Simulation summary

crystal & space group & system & method & remark & result & measured \\
\hline
Al$_3$Sb$_2$P & I$\bar{4}$m2 & - & DFT (PBE) & - & volume 26.8 Å³ per atom & - \\
PbHgO$_3$ & R32 & - & PET-OMAD-S (machine-learned potential) & - & volume 14.5 Å³ per atom & - \\
PdTiSi$_2$ & P2$_1$/m & ε$_{biax}$ = -1.2% in the (100) plane & DFT (PBEsol) & - & density of states within about 0.2 eV of the Fermi level 0.330 states/eV per atom; energy relative to the unstrained cell 2.441 meV/atom; mean in-plane stress, positive in tension -2.151 GPa & - \\
ordered TiSi$_{0.5}$Ge$_{0.5}$ & Pmmm & - & DFT (LDA) & - & density of states within about 0.2 eV of the Fermi level 0.584 states/eV per atom; mean Fermi velocity 3.813 10⁵ m/s & - \\
tetragonal LaC2 & I4/mmm & +1.6% uniaxial strain along [001], other dimensions held & WC & - & density of states within about 0.2 eV of the Fermi level 0.336 states/eV per atom; mean Fermi velocity 7.441 10⁵ m/s; energy relative to the unstrained cell 4.893 meV/atom; uniaxial stress, positive in tension 5.701 GPa & - \\
chromium nitride & I4/mmm & ε$_{biax}$ = -2.4% in the (001) plane & DFT (LDA) & doubtful: the average over energy may be far from the value at the Fermi level itself, and can even change the other way & density of states within about 0.4 eV of the Fermi level 0.833 states/eV per atom & - \\
titanium monosulfide & P$\bar{6}$m2 & - & DFT (r2SCAN) & - & mean Fermi velocity 2.635 10⁵ m/s & - \\
MnNbP & Pnma & - & DFT (PBE) & - & net moment 0.35 μB per atom & - \\
Ga$_3$Er & Pm$\bar{3}$m & at a pressure of 15 GPa & DFT (PBEsol) & - & volume 15.6 Å³ per atom & Ga3Er (Pm-3m) at ambient pressure: volume 18.67 Å³/atom (diffraction) \\
monoclinic Rb$_2$TaNbO$_6$ & Pm, No. 6 & - & SCAN & doubtful: it includes the strain energy of another functional's geometry & energy of formation -2.75 eV per atom & - \\
CaFe2ZrO6 & R32 & - & BLYP & - & density of states within about 0.2 eV of the Fermi level 0.487 states/eV per atom; spin polarisation near the Fermi level -70.73 %; largest spin moment on one atom 2.512 μB & - \\
CoRb$_2$Se$_2$O$_6$ & C2/m & - & PBE+U & - & lattice constant a 9.823 Å; lattice constant b 5.624 Å; lattice constant c 7.359 Å; β of the conventional cell 116.0 ° & - \\
Ga4PAs3 & Cm & - & DFT (r2SCAN) & - & lowest optical phonon at the zone centre (negative if imaginary) 61.99 cm⁻¹ & - \\
FeNb$_4$Ge & P4/mcc & - & DFT (PBE) & - & energy of formation -0.21 eV per atom & - \\
RuTaSi & Ima2 & - & rev-vdW-DF2 & - & calculated band gap 0.00 eV & band gap 0 eV (a metal, no gap) \\
TlInCo$_4$ & P$\bar{6}$m2 & - & DFT (PBEsol) & - & net moment 0.72 μB per atom & - \\